First-principles data

DFT (PBE) gives PbCuPF (No. 123) a density of 6.788 g/cm³, a mean distance to the nearest neighbour of 2.301 Å, a lattice constant a of 4.129 Å, a lattice constant c of 4.602 Å and a mean distance from the Pb site to its 2 nearest neighbours of 2.301 Å. DFT (PBEsol) gives Mn2ZnAl (No. 123) (+0.8% uniaxial strain along [001]) a magnetic moment of 1.26 μB/atom. Experiment gives GaN (P63mc) a static permittivity of 9.9 (2H). DFT (PBE) predicts that alpha-gallium nitride has a static dielectric constant of 10.9. PBEsol+U gives Cu2InAlO4 (No. 164) a volume of 12.0 Å³/atom. rev-vdW-DF2 predicts that AuCu2 (No. 164) has a density of states within about 0.2 eV of the Fermi level of 0.298 states/eV per atom and a mean Fermi velocity of 10.57 10⁵ m/s. Experimentally, BP (F-43m) has a volume of 11.68 Å³/atom (diffraction). rev-vdW-DF2 gives BP (P63/mmc) a volume of 15.9 Å³/atom. GFN1-xTB (tight binding) gives BiGa2AlP4 (Pm) a shear modulus (Hill average) of 29.73 GPa, a Young's modulus (Hill average) of 75.98 GPa, a Poisson's ratio (Hill average) of 0.278, a longitudinal speed of sound in a polycrystal of 4.624 km/s, a transverse speed of sound in a polycrystal of 2.564 km/s and an elastic Debye temperature of 299.4 K. In the lab, Si0.5Ge0.5 (alloy, amorphous) shows an optical gap of 1.43 eV (film, hydrogenated a-Si,Ge:H, about 50 at.% Ge, magnetron sputtered, Tauc plot). HSE06@PBE gives zinc-blende SiGe (No. 216) a calculated band gap of 1.06 eV. Experimentally, unstrained LaAlO3 (Pm-3m) has a volume of 11.11 Å³/atom (diffraction). PET-MAD-S 1.6 (machine-learned potential) predicts that cubic lanthanum aluminate (No. 221) (-0.75% biaxial strain in the (001) plane) has a volume of 10.7 Å³/atom. r2SCAN+rVV10 gives HfPb (No. 221) (remark: without LO-TO splitting) a highest zone-center phonon of 120 cm-1. PW91 gives WMoP2Br2 (No. 187) a density of states within about 0.2 eV of the Fermi level of 0.914 states/eV per atom. DFT (r2SCAN) gives HfGeTi2O8 (No. 25) (on the lattice of HfZrTi2O8) a mean distance to the nearest neighbour of 1.939 Å and a mean distance from the Ge site to its 4 nearest neighbours of 1.926 Å. Stillinger-Weber (force field) gives Zn3S2Te (No. 156) a lowest optical phonon at the zone centre (negative if imaginary) of 68.45 cm⁻¹. MACE-MPA-0 (machine-learned potential) gives GaInN2 (No. 156) a volume of 13.8 Å³/atom. In experiments on unstrained Gd2O3 (Ia-3), the volume is 15.80 Å³/atom (293 K, diffraction). DFT (PBEsol) predicts that hexagonal gadolinium oxide (No. 164) (-4.5% uniaxial strain along [1-100]) has a volume of 13.8 Å³/atom. In the lab, MgCl2 (R-3m) shows a band gap of 9.2 eV. DFT (LDA) predicts that alpha-MgCl2 (R-3m) has a calculated band gap of 5.37 eV. DFT (PBE) predicts that aluminum tantalate (AlTaO4) (No. 36) (+0.75% biaxial strain in the (001) plane) (remark: doubtful) has a hole mass (harmonic mean over directions) of 1.189 m_e. In the lab, SiO2 (P43212) shows a formation enthalpy of -908.3 kJ/mol (298 K). RPBE gives low cristobalite (silica) (remark: doubtful: it includes the strain energy of another functional's geometry) a formation energy of -2.66 eV/atom. optB88-vdW gives MnFeNi (No. 156) a volume of 10.5 Å³/atom. r2SCAN+rVV10 gives Sn2OF2 (No. 12) (+1% biaxial strain in the (001) plane) (remark: doubtful: the k-points may have missed a band edge, or a crossing of bands) a hole mass (harmonic mean over directions) of 0.992 m_e. rigid-ion Morse (force field) predicts that Ba2ZrTiO6 (No. 25) (at 9 GPa) (remark: doubtful) has a volume of 13.2 Å³/atom. PBE+U+D3(BJ) predicts that AgCu3O2 (No. 166) has a calculated band gap of 0.24 eV. RPBE predicts that an ultrathin sheet of titanium disulfide (TiS2) (on the lattice of TiSe2) has an ionization potential of 6.16 eV. SevenNet-l3i5 (machine-learned potential) predicts that LiZn2Tl (No. 139) has an elastic constant C11 of 49.81 GPa, an elastic constant C12 of 37.62 GPa, an elastic constant C13 of 35.25 GPa, an elastic constant C33 of 50.30 GPa and an elastic constant C44 of 0.18 GPa.